r2SCAN gives In1 S3 Sc1 [Fddd] an average volume per atom of 22 Å³/atom. r2SCAN+rVV10 gives Sb1 Te2 [P-3m1] an average volume per atom of 32 Å³/atom. r2SCAN gives Ga2 Ir2 Y1 [P4/nmm] an average volume per atom of 18 Å³/atom. r2SCAN+rVV10 gives pyrochlore mercury pyroantimonate an average volume per atom of 13 Å³/atom. r2SCAN gives Ca2 Rh1 Sr1 [Pnma] an average volume per atom of 32 Å³/atom. r2SCAN+rVV10 predicts that elpasolite Cs2NaTbCl6 has an average volume per atom of 30 Å³/atom. r2SCAN gives Li7 Mg2 [P-31m] an average volume per atom of 21 Å³/atom. r2SCAN predicts that Lu2 O5 Ti1 [Ama2] has an average volume per atom of 14 Å³/atom. r2SCAN gives La2 O5 Zr1 [Pnma] an average volume per atom of 13 Å³/atom. r2SCAN gives tripotassium vanadate [P213] an average volume per atom of 18 Å³/atom. Experiment gives K3VO4 (I-42m) a volume of 17.82 Å³/atom (diffraction). r2SCAN gives N2 Sc2 Ti1 [Immm] an average volume per atom of 13 Å³/atom. r2SCAN predicts that HfNbB4 [Immm] has an average volume per atom of 10 Å³/atom. r2SCAN predicts that Mn2 O5 Y1 [Pbam] has an average volume per atom of 11 Å³/atom. r2SCANh predicts that O4 Sn1 Zr1 [Cmmm] has an average volume per atom of 12 Å³/atom. rev-vdW-DF2 predicts that D023 hafnium trialuminide has an average volume per atom of 17 Å³/atom. r2SCAN predicts that F9 Ir2 Pd1 [P-1] has an average volume per atom of 13 Å³/atom. r2SCAN gives As3 F1 Mg5 O12 [P63/m] an average volume per atom of 11 Å³/atom. HSE06 gives lithium gallium oxide [Pna21] an average volume per atom of 11 Å³/atom. In experiments on it, the volume is 10.75 Å³/atom (diffraction). r2SCAN+U gives Al1 O4 W1 [C2/m] an average volume per atom of 10 Å³/atom. Experiment gives it a volume of 9.78 Å³/atom (diffraction). r2SCAN predicts that Li2In5 [P4/mbm] has an average volume per atom of 23 Å³/atom. r2SCAN+U gives Co1 Cu2 O4 [Fd-3m] an average volume per atom of 10 Å³/atom. r2SCAN gives Ga1 Ir1 La2 [P21/m] an average volume per atom of 26 Å³/atom. r2SCAN+rVV10 gives Bi1 Pb1 Sb1 Zn1 [R3m] an average volume per atom of 34 Å³/atom. r2SCAN gives Al1 Ni1 Ta1 [Amm2] an average volume per atom of 14 Å³/atom. r2SCAN gives Sc2Mg2Hf [I4/mmm] an average volume per atom of 23 Å³/atom. r2SCAN+rVV10 predicts that AuI2 [C2/m] has an average volume per atom of 35 Å³/atom. r2SCAN gives vanadium(IV) oxide(B) [C2/m] an average volume per atom of 11 Å³/atom. Measurements on it find a volume of 11.42 Å³/atom (diffraction). HSE06 predicts that rhombohedral BiAlO3 [R3c] has an average volume per atom of 11 Å³/atom. r2SCAN predicts that Al3 Ca2 [Fdd2] has an average volume per atom of 24 Å³/atom. r2SCAN+U gives MgMo2O4 [Fd-3m] an average volume per atom of 12 Å³/atom. r2SCAN+D4 predicts that As2 Ge2 Te5 [P-3m1] has an average volume per atom of 27 Å³/atom. r2SCAN+rVV10 predicts that As3 Be2 P1 Si2 [C2] has an average volume per atom of 18 Å³/atom.